First-principles data

We ran r²SCAN on Na6MgCH4I8 (F-43m, #216) and found that its density is 3.50 g/cm³, its E_compound − E_competing phases is 30 meV per atom and its crystal binding energy relative to isolated atoms is 2.87 eV per atom.

We ran GGA-PBEsol on Th2Si(P2O7)3 (P-1) and found that its formation enthalpy is -2.65 eV per atom.

We ran r²SCAN on NaLiWO4 (Pnma) and found that its volume is 11.3 Å3/atom.

We ran r²SCAN on AgPbMgF5 (Pbcn, #60) and found that its magnetic moment per atom is 0.00 Bohr magnetons per atom.

We ran r²SCAN on YNiAl4 (Cmcm, #63) and found that its formation enthalpy is -0.58 eV per atom. Experiment gives YNiAl4 (Cmcm) a formation enthalpy of -327 kJ/mol (high-temperature direct synthesis calorimetry).

When In2ZrSi3O9 (P6_3/m, #176) is calculated with r²SCAN, the formation enthalpy is -2.70 eV per atom.

We ran r²SCAN on cubic perovskite SZO (remark: without LO-TO splitting) and found that its highest-frequency Γ mode without LO–TO splitting is 567 1/cm.

When Pt3Ga2Al4 (P-3m1, #164) is calculated with r²SCAN, the magnetic moment per atom is 0.00 Bohr magnetons per atom.